DFT results

compound & space group & theory & volume [Å³/atom] & expt. \\
\hline
Cs2TiBr6 & Fm-3m & GGA-PBE & 38 & - \\
K$_{2}$FeAuCl$_{6}$ & P2$_{1}$/c, monoclinic & r2SCAN+rVV10 & 26 & - \\
tetragonal Ag$_{2}$CdI$_{4}$ & I-42m, tetragonal & HSEsol & 37 & - \\
HeLiBr & P6$_{3}$mc, hexagonal & r2SCAN+D4 & 19 & - \\
AgCoS$_{2}$ & R3m, rhombohedral & r2SCAN+rVV10 & 16 & - \\
Ba$_{2}$RhIrN$_{2}$ & C2/m, monoclinic & r2SCAN+rVV10 & 22 & - \\
HgTe & Cmce, orthorhombic & r2SCAN+rVV10 & 32 & HgTe (F-43m): volume = 33.70 Å³/atom (diffraction) \\
TiTeSe & P21/m & r2SCAN+D4 & 26 & - \\
Cu$_{5}$Ga$_{3}$O$_{8}$ & R-3m, rhombohedral & r²SCAN & 11 & - \\
AgMg$_{2}$InTe$_{4}$ & I-4, tetragonal & HSEsol & 33 & - \\
LiMnSnO$_{4}$ & Imma, orthorhombic & GGA-PBE & 12 & - \\
SiO$_{2}$ & P2$_{1}$/c, monoclinic & GGA-PBE & 8 & SiO2 (P3221): volume = 12.57 Å³/atom (diffraction) \\